crystal	symmetry	case	lab value	functional	result
W2C	Pbcn	-	a = 4.719, b = 6.017, c = 5.181 Å (single crystal, single-crystal X-ray diffraction, on the paper's own axes); W2C (close-packed hexagonal, P63/mmc): density = 17.2 g/cm³	GGA-PBEsol	density 17.09 g/cm³; mean distance to the nearest neighbour 2.096 Å; lattice constant a 4.710 Å; lattice constant b 6.047 Å; lattice constant c 5.183 Å; mean distance from the W site to its 3 nearest neighbours 2.104 Å
PbTe₂Zn	No. 166	-	-	GGA-PBE	density 7.476 g/cm³; mean distance to the nearest neighbour 3.012 Å; lattice constant a 4.327 Å; lattice constant c 21.69 Å; mean distance from the Pb site to its 6 nearest neighbours 3.250 Å
Zr2O3Te	Pmm2	-	-	GGA-PBE	density 4.861 g/cm³; mean distance to the nearest neighbour 2.167 Å; lattice constant a 4.021 Å; lattice constant b 7.320 Å; lattice constant c 8.312 Å; mean distance from the Te site to its 4 nearest neighbours 2.929 Å
PbZnO2	P4/nmm	-	-	rev-vdW-DF2	density 7.837 g/cm³; mean distance to the nearest neighbour 2.112 Å; lattice constant a 3.943 Å; lattice constant c 8.303 Å; mean distance from the Zn site to its 4 nearest neighbours 2.040 Å
GaInN₂	No. 156	-	-	r²SCAN	density 6.561 g/cm³; mean distance to the nearest neighbour 1.994 Å; lattice constant a 3.359 Å; lattice constant c 5.505 Å; mean distance from the N site to its 4 nearest neighbours 2.062 Å
AsIrNi	No. 129	-	-	GGA-PBEsol	density 13.72 g/cm³; mean distance to the nearest neighbour 2.357 Å; lattice constant a 3.603 Å; lattice constant c 6.075 Å; mean distance from the Ir site to its 13 nearest neighbours 2.806 Å
Ge₃S₄Sn	No. 6	-	-	rev-vdW-DF2	density 4.414 g/cm³; mean distance to the nearest neighbour 2.481 Å; lattice constant a 4.309 Å; lattice constant b 3.765 Å; lattice constant c 10.78 Å; β of the conventional cell 90.17 °
SiVN2F2	Pm	-	-	GGA-PBEsol	density 3.070 g/cm³; mean distance to the nearest neighbour 1.688 Å; lattice constant a 5.073 Å; lattice constant b 2.922 Å; lattice constant c 5.292 Å; β of the conventional cell 90.88 °
AlN₂Sc	No. 123	-	-	GGA-PBE	density 4.086 g/cm³; mean distance to the nearest neighbour 2.162 Å; lattice constant a 3.058 Å; lattice constant c 4.343 Å; mean distance from the Al site to its 6 nearest neighbours 2.165 Å
O₆PbSnSr₂	No. 123	-	-	GGA-PBE	density 6.685 g/cm³; mean distance to the nearest neighbour 2.244 Å; lattice constant a 4.199 Å; lattice constant c 8.412 Å; mean distance from the Sn site to its 6 nearest neighbours 2.077 Å
PdPtW₆	No. 123	-	-	GGA-PBE	density 18.41 g/cm³; mean distance to the nearest neighbour 2.816 Å; lattice constant a 3.990 Å; lattice constant c 7.960 Å; mean distance from the W site to its 14 nearest neighbours 2.985 Å
In2B2N3P	P3m1	-	-	PBE+D3(BJ)	density 5.129 g/cm³; mean distance to the nearest neighbour 2.002 Å; lattice constant a 2.700 Å; lattice constant c 16.63 Å; mean distance from the In site to its first shell of neighbours 2.684 Å
HfGeO₄ (hafnium germanate)	No. 115	-	-	GGA-PBE	density 8.038 g/cm³; mean distance to the nearest neighbour 1.954 Å; lattice constant a 3.454 Å; lattice constant c 5.458 Å; mean distance from the Ge site to its 4 nearest neighbours 1.929 Å
BCTaW	No. 187	-	-	GGA-PBE	density 12.15 g/cm³; mean distance to the nearest neighbour 2.159 Å; lattice constant a 3.739 Å; lattice constant c 4.375 Å; mean distance from the B site to its 4 nearest neighbours 2.166 Å
Ga₃O₆Sc	No. 146	-	-	GGA-PBE	density 5.523 g/cm³; mean distance to the nearest neighbour 1.964 Å; lattice constant a 5.133 Å; lattice constant c 13.84 Å; mean distance from the Sc site to its 6 nearest neighbours 2.125 Å
MgSiAs2	P3m1	-	-	r²SCAN	density 3.501 g/cm³; mean distance to the nearest neighbour 2.375 Å; lattice constant a 4.033 Å; lattice constant c 6.810 Å; mean distance from the Si site to its 4 nearest neighbours 2.459 Å
AsGaPTl	No. 25	-	-	GGA-PBE	density 6.070 g/cm³; mean distance to the nearest neighbour 2.506 Å; lattice constant a 4.145 Å; lattice constant b 4.188 Å; lattice constant c 5.988 Å; mean distance from the Ga site to its 4 nearest neighbours 2.475 Å
S₃SeSnTi	No. 156	-	-	PBE+D3(BJ)	density 4.422 g/cm³; mean distance to the nearest neighbour 2.526 Å; lattice constant a 3.571 Å; lattice constant c 11.62 Å; mean distance from the Ti site to its 6 nearest neighbours 2.460 Å
half-Heusler CoSbZr	-	-	a = 6.068 Å (MgAgAs type (half-Heusler))	GGA-PBEsol	density 8.264 g/cm³; mean distance to the nearest neighbour 2.608 Å; lattice constant a 6.024 Å; mean distance from the Sb site to its 4 nearest neighbours 2.608 Å
As₂Ge₂O₅	No. 164	-	-	rev-vdW-DF2	density 5.248 g/cm³; mean distance to the nearest neighbour 2.212 Å; lattice constant a 3.270 Å; lattice constant c 12.82 Å; mean distance from the As site to its 6 nearest neighbours 2.250 Å
AsGaInSb	No. 160	-	-	GGA-PBE	density 5.258 g/cm³; mean distance to the nearest neighbour 2.655 Å; lattice constant a 4.386 Å; lattice constant c 21.68 Å; mean distance from the In site to its 4 nearest neighbours 2.755 Å
cubic perovskite sodium tantalate	-	+3% uniaxial strain along [001]	unstrained NaTaO3 (perovskite type, Pnma): density = 7.119 g/cm³ (X-ray cell volume)	GGA-PBE	density 6.482 g/cm³; mean distance to the nearest neighbour 2.161 Å; shortest distance from Na to its first shell of neighbours 2.805 Å; longest distance from Na to its first shell of neighbours 2.853 Å; mean transverse strain -0.393 %
LaMgO₄Y	No. 107	-	-	GGA-PBEsol	density 5.965 g/cm³; mean distance to the nearest neighbour 2.063 Å; lattice constant a 3.818 Å; lattice constant c 12.07 Å; mean distance from the Y site to its first shell of neighbours 2.208 Å
MnFe4Pd11	Cm	-	-	GGA-PBE	density 10.26 g/cm³; mean distance to the nearest neighbour 2.697 Å; lattice constant a 8.723 Å; lattice constant b 3.870 Å; lattice constant c 14.01 Å; β of the conventional cell 97.39 °